Simulation summary

CaK2Se2 (P-3m1), +1.6% biaxial strain in the (10-10) plane, other dimensions held by PBEsol+D3(BJ) → electron band mass 0.24 m_0
GaIr4Sc5 (P4/mmm) by vdW-DF2 (remark: doubtful) → DOS within ~0.2 eV of EF 0.391 states/eV per atom
CuCaOSe (P4/nmm) by r2SCAN+D3(BJ) (remark: doubtful: it includes the strain energy of another functional's geometry) → formation energy from the elements -1.24 eV/atom
CuNpPO (P4/nmm), uniaxial strain ε = +0.8% along [001] by DFT (r2SCAN) → average volume per atom 14.8 Å³/atom [experiment: unstrained CuNpPO (P4/nmm): volume 14.57 Å³/atom (100 K, diffraction)]
InHgTeI (P3m1), (0001) biaxial strain, ε = -0.8% by rVV10 → mh* (harmonic average over directions) 0.278 m_0, strain energy 0.531 meV per atom, mean in-plane normal stress in the tension-positive convention -0.300 GPa
Ag3AsS4 (silver thioarsenate) (Pmn2_1) by DFT (r2SCAN) → mh* (harmonic average over directions) 0.632 m_0
C10H10O4Te2 (P-1) by HSE06+D3 → calculated minimum vertical band gap 3.701 eV, mh* (harmonic average over directions) 1.249 m_0
Pb6SSeTe4 (Cm) by evGW0@PBEsol → calculated energy gap 0.86 eV
SnAlPt2Ca (P4/nmm) by DFT (r2SCAN) → average volume per atom 20.3 Å³/atom
CrFe2Ni5 (I4/mmm), -2% biaxial strain in the (001) plane by DFT-PBEsol (remark: doubtful) → calculated energy gap 0.00 eV
MoNb2Se2Te4 (P3m1) by PBEsol+DMFT → largest lasting magnetic moment of any d shell in the paramagnetic regime 0.279 μ_B, largest equal-time local magnetic moment of any d shell 1.801 μ_B, mass enhancement m*/m 1.149
ordered Sc0.8Ga0.2N (I4/m) by MACE-MPA-0 (machine-learned potential) → incompressibility 196 GPa
HoNaRbKF6 (P4_2/mmc) by hybrid DFT (HSE06) → calculated energy gap 6.75 eV
NbW7 (P4/mmm), +2.4% uniaxial strain along [110] by GFN1-xTB (tight binding) → average volume per atom 16.8 Å³/atom
La3TeO3 (R-3) by SevenNet-l3i5 (machine-learned potential) → elastic modulus C44 31.87 GPa, Poisson's ratio νH in the Hill approximation 0.290, longitudinal sound velocity vl (polycrystalline) 4.205 km s⁻¹, aggregate shear-wave velocity VS 2.287 km s⁻¹, θD from elastic constants 261.6 K
Pt2NbSe5Te (P3m1) by DFT-PBEsol (remark: doubtful: it includes the strain energy of another functional's geometry) → formation energy from the elements -0.42 eV/atom
Sn3Nb5C (P6_3/mcm), in the Nb5Al3C lattice by DFT (r2SCAN) → mean nearest-neighbour distance 2.477 Å, mean bond length between the Sn site and its 11 nearest neighbours 2.858 Å
Ru2Ta (P6_422) by DFT (r2SCAN) → DOS within ~0.2 eV of EF 1.162 states/eV per atom
ScHBrI (P3m1) by HSE06+D3(BJ) → calculated energy gap 2.98 eV
Ti3Fe2O8 (C2/m) by DFT-PBEsol → formation energy from the elements -2.43 eV/atom
Cu4Pd4La3 (Immm) by SevenNet-0 (machine-learned potential) → formation energy from the elements -0.53 eV/atom
PdCo3Te8 (C2/m), uniaxial strain ε = +1.6% along [010] by PET-OMat-S (machine-learned potential) → average volume per atom 23.9 Å³/atom
Pt2SnS3Se3 (P3m1), (0001) biaxial strain, ε = -0.8% by evGW0@r2SCAN → calculated minimum vertical band gap 1.791 eV
Al2B4As3PSb2 (Cm), +3% uniaxial strain along [010], other dimensions held by DFT-PBEsol → strain energy 9.128 meV per atom, uniaxial tensile stress (negative in compression) 5.339 GPa